Simulation summary

Calculations on Sb_S in 2H-S2Ta (1 in 16) with r2SCAN+D3(BJ) (remark: doubtful: the cells may differ in a second way, such as a distortion that only some of them made, so their differences needn't come from the stated change) yield a mean density of states in a window of roughly ±0.4 eV centred on EF of 0.570 states/eV per atom.

Calculations on Hg3Zn2S5 (Cm) with PBEsol (remark: doubtful: the gap is so narrow that the bands may be inverted) yield a conduction-band effective mass of 0.04 m0.

Calculations on neutral V_W in K3S4W (I-43m) (32-atom cell, from the pure elements) with HSE06 (remark: doubtful: it includes the strain energy of another functional's geometry) yield an energy of formation of 4.35 eV.

Calculations on the ordered In0.5Ga0.5Sb (0 1 0) surface (Pmn21) (18.0 Å film) with r2SCAN yield a calculated direct band gap of 0.529 eV. In experiments on bulk In0.5Ga0.5Sb (alloy, F-43m), the band gap is 0.43 eV.

With r2SCAN, we obtain for Sb_Si in CoMn2Si (Pmmm) (1 in 8) (remark: doubtful) an a of 2.910 angstrom, a b-axis lattice constant of 3.953 angstrom, a c of 4.031 angstrom, a ⟨d⟩ from the doped site to its 8 NNs of 2.545 angstrom and a change in average atomic volume of 3.295 %.

Calculations on neutral V_Al (site 2 of 3) in Al3GaPSb3 (R3m) (32-atom cell, from the pure elements) with PET-OMAD-S (machine-learned potential) yield an energy of formation of 2.15 eV.

With HSE06, we obtain for CdCu2S3SeSn (Cm) (remark: doubtful) a calculated largest Eg near the Fermi energy of 0.978 eV.

Calculations on Sb substituting for Se (site 2 of 4) in WMoSSe2Te (P3m1) (1 in 12) with r2SCAN+D3(BJ) (remark: doubtful) yield a total magnetization of the cell of 0.112 Bohr magnetons and a largest single-site spin moment (m_max) of 0.017 Bohr magnetons.

With PBEsol, we obtain for a (001) thin film of InTi3 (about 10 Å thick ({10-10} on the underlying hexagonal axes), with Ga for the outermost In) a work function φ of 4.03 eV.

With r2SCAN+SOC, we obtain for a neutral Sc vacancy in ScPtPd2 (P4/mmm) (32-atom cell, from the pure elements) (remark: doubtful: it includes the strain energy of another functional's geometry) an energy of formation of 5.18 eV.

With r2SCAN, we obtain for neutral V_Au in AuBaS3Sc (P21/m) (48-atom cell, from the pure elements) an energy of formation of -0.61 eV.

With optB86b-vdW, we obtain for Cl_C in MAX-phase CGaTi2 (1 in 8) a mean density of states in a window of roughly ±0.4 eV centred on EF of 0.449 states/eV per atom.

Calculations on the BaS3Sn (0 1 0) surface (Pnma) (7.9 Å film) with HSE06 yield a CBM depth below vacuum of 3.62 eV.

With OFR2, we obtain for a neutral Cu vacancy (13-fold site) in HfTi3Cu2 (P4mm) (24-atom cell) a mean density of states in a window of roughly ±0.4 eV centred on EF of 0.768 states/eV per atom.

Calculations on Cu_Co (12-fold site) in B6Co21Sn2 (Fm-3m) (1 in 21) with PBEsol yield a substitutional energy of 0.00 eV.

With HSE06, we obtain for Cu4Ni2Sc (I4/mmm) a mean density of states in a window of roughly ±0.4 eV centred on EF of 0.385 states/eV per atom.

With PET-MAD-S 1.6 (machine-learned potential), we obtain for AuInPd2Sn2 (P-3m1) (remark: without LO-TO splitting) a highest-frequency Γ mode without LO–TO splitting of 175 cm^-1.

With r2SCAN, we obtain for Ba2SSe5Y4 (C2/m) an avg. distance from S to its 6 NNs of 2.783 angstrom and an avg. distance from Se to its 6 NNs of 3.042 angstrom.

Calculations on the Al2Ca3Ga4 (0 1 0) surface (C2/m) (8.8 Å film) with HSE06 yield a mean density of states in a window of roughly ±0.2 eV centred on EF of 0.453 states/eV per atom.

Calculations on BaN6 (P21/m) with HSE06 yield an a of 5.476 angstrom, a b-axis lattice constant of 4.403 angstrom and a c of 9.701 angstrom. Experimentally, it has a = 5.448, b = 4.399, c = 9.613 Å (single crystal, single-crystal X-ray diffraction, on the paper's own axes).

With r2SCAN, we obtain for PbSSnTe (Cm) a ΔEf of -0.45 eV/atom.

Calculations on the B2 FeSi (1 1 0) surface (5.8 Å film) with r2SCAN yield a surface energy σ of 2.04 J m⁻².

With r2SCAN, we obtain for Zn_Co (4-fold site) in Co2P2Y (P4/nmm) (1 in 16) a mean density of states in a window of roughly ±0.4 eV centred on EF of 0.422 states/eV per atom, an electron spin polarization in an energy window around EF of -7.17 % and a largest single-site spin moment (m_max) of 0.853 Bohr magnetons.

With r2SCAN, we obtain for Ca_Ba in Ba2LaPd4Sn3 (C222) (1 in 6) an a of 6.780 angstrom, a b-axis lattice constant of 6.792 angstrom, a c of 11.11 angstrom, a ⟨d⟩ from the doped site to its 17 NNs of 3.632 angstrom and a change in average atomic volume of -1.085 %.

Calculations on K2TlVSe4 (I-42m) with r2SCAN yield an average volume per atom of 30.6 Å3/atom.

Calculations on Mg_Zn (site 2 of 2) in CdS3Zn2 (P63mc) (1 in 16) with r2SCAN yield an a of 3.917 angstrom, a c of 19.46 angstrom, a ⟨d⟩ from the doped site to its 4 NNs of 2.442 angstrom and a change in average atomic volume of 0.645 %.

Calculations on the (100) surface of LiFeO3 (Pnna) (7.1 Å film) with HSE06 (remark: not the ground state) yield a largest single-site spin moment (m_max) of 2.483 Bohr magnetons.

With r2SCAN, we obtain for Br4CrCs2Hg2 (I4/mmm) an a of 8.227 angstrom and a c of 9.292 angstrom.

With HSE06, we obtain for PtS3SnTe (P1) a strong-absorption onset (α = 10 μm⁻¹) of 1.546 eV, a power reflection coefficient at 589 nm of 41.79 %, a refractive index at 589 nm of 3.812, a k (589 nm) of 1.744, a refractive index at 193 nm of 1.918 and a k (193 nm) of 2.092.

With r2SCAN+SOC, we obtain for Ge substituting for Sn (site 1 of 3) in Zn3Al2Sn3N8 (Pm) (1 in 6) a mean density of states in a window of roughly ±0.4 eV centred on EF of 0.107 states/eV per atom.

With PBEsol, we obtain for the (100) surface of Rb2PdH4 (P42/mnm) (5.8 Å film) a surface energy σ of 0.19 J m⁻².

With r2SCAN+D3(BJ), we obtain for SSeTe2W2 (P3m1) an a of 3.372 angstrom and a c of 13.47 angstrom.